Task: estimate the PBE+D3(BJ) result for a two-dimensional crystal of antimony selenide.
Answer: computed band gap 0.8 eV

Task: estimate the DFT-PBE result for Bi1 Ga1 Mg10 (C2).
Answer: lattice constant b 5.493 Å, density 3.142 g/cm³ and mean distance to the nearest neighbour 3.111 Å

Task: estimate the DFT-PBEsol result for rutile-type zirconia (biaxially strained by +0.5% in the (001) plane).
Answer: lattice constant a 4.878 Å, lattice constant c 3.233 Å, density 5.320 g/cm³, mean distance to the nearest neighbour 2.100 Å, shortest distance from O to its first shell of neighbours 2.100 Å and longest distance from O to its first shell of neighbours 2.108 Å
Experimentally, unstrained ZrO2 (monoclinic, P21/c) has a density of 5.83 g/cm³ (theoretical density).

Q: What does PET-MAD-S 1.6 (machine-learned potential) give for Au2 Cu1 Sn3 (C2/m) (+1.5% (001) biaxial strain, out-of-plane dimension fixed)?
A: The energy relative to the unstrained cell is 5.117 meV/atom and the mean in-plane stress, positive in tension is 2.462 GPa.

Task: estimate the rev-vdW-DF2 result for NaCu3Ru2S6 (C2/m).
Answer: volume 20 Å³ per atom

Task: estimate the DFT-r2SCAN result for As2 In3 P1 (Imm2).
Answer: volume 28 Å³ per atom

Q: What does DFT-PBE give for gold?
A: The elastic constant C44 is 26.56 GPa.
As measured, it has a C44 of 42 GPa (fcc).

Q: What does DFT-PBE give for α-tin (Fd-3m)?
A: The density of states within about 0.2 eV of the Fermi level is 0.084 states/eV per atom.

Q: What does DFT-PBEsol give for S5 Ta1 V1 (Pm) (2.5 GPa)?
A: The longest distance from S to its first shell of neighbours is 2.372 Å and the change in volume is -4.458 %.

Task: estimate the DFT-PBEsol result for Al1 Cu1 F12 Pt2 (P-1) (remark: doubtful).
Answer: hole mass (harmonic mean over directions) 3.336 m_e

Task: estimate the DFT-PBE result for Ga4 Ta3 Zr3 (Amm2) (biaxially strained by -1.6% in the (001) plane).
Answer: longest distance from Ga to its first shell of neighbours 2.907 Å and strain normal to the (001) plane 1.132 %

Q: What does DFT-PBE give for Ga1 Si1 V6 (Pm-3) (biaxially strained by +3% in the (001) plane)?
A: The density of states within about 0.2 eV of the Fermi level is 1.520 states/eV per atom, the largest spin moment on one atom is 0.000 μB and the mean in-plane stress, positive in tension is 7.486 GPa.

Task: estimate the PET-OMat-S (machine-learned potential) result for Co1 Pd1 Ru1 Si6 (Imm2).
Answer: bulk modulus 144 GPa

Q: What does revPBE give for CoAg3 (Cmmm)?
A: The magnetic moment is 0.4 μB per atom.

Task: estimate the DFT-PBE result for ScAlN2 (P4/mmm) (-1% biaxial strain in the (001) plane) (remark: doubtful).
Answer: mean electronic relative permittivity 9.614

Q: What does WC give for LiInSe2 (Pna21) (-3% biaxial strain in the (010) plane)?
A: The electron effective mass is 0.21 electron masses.

Q: What does MACE-MPA-0 (machine-learned potential) give for CdSnO3 (R32) (-1.5% biaxial strain in the (0001) plane) (remark: without LO-TO splitting)?
A: The highest zone-center phonon is 613 cm⁻¹.

Q: What does DFT-PBEsol give for NbRu3O8 (R-3) (-2.4% uniaxial strain along [1-100])?
A: The computed band gap is 0.0 eV.

Task: estimate the DFT (LDA) result for rock-salt scandium monosulfide (Fm-3m).
Answer: density of states within about 0.2 eV of the Fermi level 0.490 states/eV per atom, mean Fermi velocity 7.694 10⁵ m/s, shear modulus (Hill average) 64.25 GPa, Young's modulus (Hill average) 163.4 GPa, elastic constant C11 294.0 GPa and elastic constant C12 32.19 GPa

Task: estimate the SCAN result for Ag1 Pt1 Ti2 (P4/mmm).
Answer: density of states within about 0.2 eV of the Fermi level 1.196 states/eV per atom

Task: estimate the DFT-PBEsol result for Br4 Ge1 Sr4 (P-43m).
Answer: elastic constant C11 34.92 GPa, elastic constant C12 19.20 GPa and elastic constant C44 -0.05 GPa

Q: What does DFT-PBE give for CeRu2Si2 (I4/mmm) (-0.5% biaxial strain in the (001) plane)?
A: The volume is 17 Å³ per atom.
Measurements on unstrained CeRu2Si2 (I4/mmm) find a volume of 17.15 Å³/atom (diffraction).

Q: What does DFT-PBEsol give for Y3In2Al2GaN8 (Cm) (+1.2% uniaxial strain along [100])?
A: The lattice constant a is 21.34 Å, the lattice constant b is 3.203 Å, the lattice constant c is 5.661 Å, the density is 6.328 g/cm³, the mean distance to the nearest neighbour is 2.172 Å and the shortest distance from Al to its first shell of neighbours is 2.051 Å.

Q: What does SevenNet-0 (machine-learned potential) give for tantalum arsenide (I41md)?
A: The formation energy is -0.5 eV per atom.